InBP2 in P-4m2 by GGA-PBE => ρ 4.309 g/cc, average nearest-neighbour interatomic distance 2.188 Å, length of lattice vector a 3.593 Å, unit-cell parameter c 5.599 Å, ⟨d⟩ from the B site to its 4 NNs 2.083 Å
Rb2BaZnF6 in P4/mmm by GGA-PBEsol => E_f -2.81 eV per atom
hcp Ag in P63/mmc, starting from hexagonal close packing by PET-OMAD-S (machine-learned potential) => Debye temperature from elastic constants 255.2 K; vs expt.: Ag (phase not stated): Debye temperature = 230 K (1 to 10 K, calorimetric, low-temperature limit)
GeSb2Se2Te2 in R-3m by GGA-PBE => density of states within about 0.2 eV of the Fermi energy 0.418 states/eV per atom
AlB7As8 in Pmm2 by GFN1-xTB (tight binding) (remark: doubtful: it relaxed to a cell whose proportions differ from the given one's by over 8%; without LO-TO splitting) => top zone-centre optical mode 1069 cm⁻¹
ilmenite NaBiO3, under an applied pressure of 1.5 GPa by PET-MAD-S 1.6 (machine-learned potential) => mean atomic volume 14.0 A^3/atom; vs expt.: NaBiO3 (R-3) at ambient pressure: volume = 14.30 Å³/atom (diffraction)
Heusler VNi2Sn by PET-OMat-S (machine-learned potential) (remark: not the ground state) => G_Hill 18.46 GPa, Young's modulus (Voigt–Reuss–Hill average) 53.23 GPa, C11 154.0 GPa, C12 151.9 GPa, C44 56.61 GPa, Poisson's ratio (Voigt–Reuss–Hill average) 0.442
Janus SnSSe by MS2 (remark: doubtful: it includes the strain energy of another functional's geometry) => E_f -0.43 eV per atom
wurtzite BeO in P63mc by SevenNet-l3i5 (machine-learned potential) => mean atomic volume 7.0 A^3/atom; vs expt.: volume = 6.90 Å³/atom (diffraction)
NiFe2 in P-3m1, on the lattice of NiAl2 by GGA-PBEsol => calculated band gap 0.00 eV
TiO2 in Pnma, applied [100]–[010] shear of +1.5% by r²SCAN => m_h* (harmonic average over directions) 2.880 mₑ, E(ε) − E(0) 0.385 meV atom⁻¹, shearing stress (τ) 0.370 GPa; vs expt.: unstrained TiO2 (anatase, I41/amd): hole mass = 0.8 m_e (298 K)
HfMg2 in Fd-3m by GGA-PBEsol => lowest ω_opt(Γ) (< 0 if imaginary) 60.44 cm⁻¹
PbSbAsO6 in P312 by HSE06@PBE => calculated smallest direct gap 3.584 eV
MgMnO2 in P3m1 by GGA-PBEsol (remark: not the ground state) => E_f -2.07 eV per atom
GeSiO4 in C2, +1.5% biaxial strain in the (001) plane by GGA-PBE (remark: doubtful) => m_h* (harmonic average over directions) 3.572 mₑ
L12 Pd3Fe by GGA-PBE => net spin moment 1.07 μB per atom; vs expt.: saturation moment per atom = 1 μB (Cu3Au type, approximate value)
HfTiO4 in Pmmm, applied [001]–[100] shear of +4.5% by PBE0 => calculated smallest direct gap 4.116 eV
CoPtNi2 in Pmmm by WC => net spin moment 0.86 μB per atom
Pb2NbSnO6 in Pmm2 by MACE-MPA-0 (machine-learned potential) (remark: without LO-TO splitting) => top zone-centre optical mode 797 cm⁻¹
Ba2ZrRuO6 in Fm-3m, under an applied pressure of 1.5 GPa by GGA-PBEsol => density of states within about 0.2 eV of the Fermi energy 0.255 states/eV per atom, maximum site-projected spin moment 1.366 μB
wurtzite BeS by GGA-PBE => static dielectric constant 7.2
Fe4Pd in I4/mmm, with the lattice vectors of Fe4Ni by GGA-PBE => net spin moment 2.00 μB per atom
4H-SiC, +0.5% (0001) biaxial strain by GGA-PBE => effective mass of electrons 0.36 mₑ; vs expt.: unstrained SiC (4H, P63mc): electron mass = 0.36 m_e (300 K)
Mo2HfCN2 in P3m1 by TPSS => density of states within about 0.2 eV of the Fermi energy 0.469 states/eV per atom